C8H9N3O2S2 (P-1) by r²SCAN+rVV10 -> average volume per atom 9.9 A^3/atom [expt.: volume = 10.53 Å³/atom (293 K, diffraction)]
CoCuO8P2 (P2_1/m) by r²SCAN+U -> average volume per atom 11.9 A^3/atom
AlTmZn (P6_3/mmc) by DFT (r2SCAN) -> average volume per atom 19.7 A^3/atom
HoPaSe4 (C2/m) by r²SCAN+rVV10 -> average volume per atom 29.8 A^3/atom
K2S3Te (P2_1/c) by r²SCAN+rVV10 -> average volume per atom 30.9 A^3/atom [expt.: volume = 31.75 Å³/atom (293 K, diffraction)]
TiNi (Pnma) by DFT (r2SCAN) -> average volume per atom 13.4 A^3/atom [expt.: TiNi (P21/m): volume = 13.69 Å³/atom (diffraction)]
Bi6Ca4Rh7 (Im-3m) by DFT (r2SCAN) -> average volume per atom 21.1 A^3/atom
Br2Cl6Tl3U (C2/m) by r²SCAN+rVV10 -> average volume per atom 33.8 A^3/atom
La2NiPdAs2 (P-6m2) by DFT (r2SCAN) -> average volume per atom 21.6 A^3/atom
As3C3Nb4Ti2 (C2/c) by DFT (r2SCAN) -> average volume per atom 14.0 A^3/atom
Mn3Fe2SiC (Cmcm) by DFT (r2SCAN) -> average volume per atom 11.1 A^3/atom
Al2Sc2Zn (C2/m) by DFT (r2SCAN) -> average volume per atom 19.1 A^3/atom
Al2AmO8Si2 (P-3c1) by DFT (r2SCAN) -> average volume per atom 13.9 A^3/atom
F6K2NpRb (P2_1/c) by DFT (r2SCAN) -> average volume per atom 20.8 A^3/atom
GaNi5Sb (P4/mmm) by DFT (r2SCAN) -> average volume per atom 12.9 A^3/atom
Br8CsGa2Rb (R-3) by r²SCAN+rVV10 -> average volume per atom 36.1 A^3/atom
VIr3 (Pm-3m) by DFT (r2SCAN) -> average volume per atom 13.8 A^3/atom [expt.: volume = 13.83 Å³/atom (diffraction)]
Cd2Cl6Pb (P-31m) by r²SCAN+rVV10 -> average volume per atom 26.9 A^3/atom
Nb3Rh2Ta3 (Pmm2) by DFT (r2SCAN) -> average volume per atom 17.0 A^3/atom
BiCu4FePbS6 (Pmc2_1) by DFT (r2SCAN) -> average volume per atom 19.3 A^3/atom [expt.: volume = 19.46 Å³/atom (diffraction)]
AgO6PdPt2 (Cmmm) by DFT (r2SCAN) -> average volume per atom 11.7 A^3/atom
CuSe2Y3 (C2/m) by DFT (r2SCAN) -> average volume per atom 23.9 A^3/atom
O4TiV (P2_1/c) by r²SCAN+U -> average volume per atom 10.1 A^3/atom
C26H10F8 (P-1) by r²SCAN+rVV10 -> average volume per atom 10.3 A^3/atom [expt.: volume = 10.84 Å³/atom (120 K, diffraction)]